First-principles data

compound	symmetry	case	theory	remark	result	expt.
WNbAsP3	Cm	-	r2SCAN+rVV10	-	density of states within about 0.2 eV of the Fermi level 0.383 states/eV per atom	-
hafnium zirconium silicide (HfZr3Si8)	C222	-	vdW-DF-cx	-	calculated band gap 0.00 eV	-
fluorite-type magnesium fluoride	Fm-3m	-	GW (G₀W₀@PBE)	-	calculated band gap 10.29 eV	MgF2 (P42/mnm): band gap = 12.4 eV (reflectance)
mercury manganese nitride (Hg2Mn2N)	Cmmm	-	LDA	-	density of states within about 0.4 eV of the Fermi level 0.690 states/eV per atom; largest spin moment on one atom 3.202 μB	-
Au-Cu compound Au3Cu4	Imm2	+1% biaxial strain in the (001) plane	PBEsol	-	volume 13.9 Å³ per atom	-
sodium plumbite	P2_12_12_1	-	r2SCAN	-	volume 16.7 Å³ per atom	-
cobalt triantimonide skutterudite	-	-	PET-OMAD-S (machine-learned potential)	-	shear modulus (Hill average) 59.12 GPa; Young's modulus (Hill average) 144.8 GPa; elastic constant C11 194.4 GPa; elastic constant C12 34.46 GPa; elastic constant C44 48.21 GPa; Poisson's ratio (Hill average) 0.225	shear modulus = 60 GPa (skutterudite, 298 K, 99% dense), Young's modulus = 148 GPa (skutterudite, 298 K, 99% dense), Poisson's ratio = 0.23 (skutterudite, 298 K, 99% dense)
InGaSTe	Pmn21	-	RPBE	doubtful	calculated band gap 0.74 eV	-
cesium sodium lanthanum chloride	P4/mmm	at 8 GPa	PBEsol	doubtful	hole mass (harmonic mean over directions) 3.337 m_e	-
Hf2Pt2Se3S5	-	sheet, +3% biaxial strain in its plane	PBE	-	electron affinity 4.69 eV	-
Mo2W2S3Se5	P3m1	+0.8% biaxial strain in the (0001) plane	HSE06@PBE	-	calculated smallest direct gap 1.531 eV	-
B2 CoAl	Pm-3m	-	PET-OMat-S (machine-learned potential)	-	shear modulus (Hill average) 101.8 GPa; Young's modulus (Hill average) 256.1 GPa; elastic constant C11 260.2 GPa; elastic constant C12 133.9 GPa; elastic constant C44 140.2 GPa; Poisson's ratio (Hill average) 0.258	Young's modulus = 294 GPa (B2)
Ta-Mo compound TaMo	R-3m	-	EAM (force field)	-	volume 16.7 Å³ per atom	-
magnesium yttrium germanide (MgY2Ge2)	P4/mbm	-3% biaxial strain in the (100) plane	SevenNet-0 (machine-learned potential)	-	energy relative to the unstrained cell 12.60 meV/atom; mean in-plane stress, positive in tension -3.058 GPa	-
Li2HOI	Pnma	-	SevenNet-l3i5 (machine-learned potential)	without LO-TO splitting	top optical phonon 3547 cm⁻¹	-
SrPbBr4	P4/nmm	-	r2SCAN+D3(BJ)	-	volume 31.9 Å³ per atom	-
Fe-Mn-Pt compound Fe5Mn4Pt	P4/mmm	-	PET-OMat-S (machine-learned potential)	without LO-TO splitting	top optical phonon 265 cm⁻¹	-
gallium aluminum nitride (GaAl3N4)	P3m1	-	r2SCAN	-	volume 10.7 Å³ per atom	-
delta-hafnium mononitride	-	-	r2SCAN	-	elastic constant C44 126.9 GPa; Poisson's ratio (Hill average) 0.259; longitudinal speed of sound in a polycrystal 6.089 km/s; transverse speed of sound in a polycrystal 3.474 km/s; elastic Debye temperature 509.6 K	C44 = 150 GPa (rock salt), Poisson's ratio = 0.25 (cubic), Debye temperature = 291 K (NaCl type, 298 K, diffraction, X-ray Debye-Waller factors)
Zn-Pb compound ZnPb3	P6_3/mmc	-	revPBE	-	volume 29.4 Å³ per atom	-
CdCaGeP2	P6_3mc	-2% uniaxial strain along [11-20]	PBE	-	calculated band gap 0.00 eV	-
LiGaTaP3	Ama2	-	PET-MAD-S 1.6 (machine-learned potential)	-	energy of formation -0.35 eV per atom	-
magnesium titanium selenide (MgTiSe3)	Cm	-	MACE-MPA-0 (machine-learned potential)	-	lowest optical phonon at the zone centre (negative if imaginary) 28.53 cm⁻¹	-
AlBNAs	P-6m2	+1% biaxial strain in the (0001) plane	LDA	-	energy relative to the unstrained cell 5.064 meV/atom; mean in-plane stress, positive in tension 5.333 GPa	-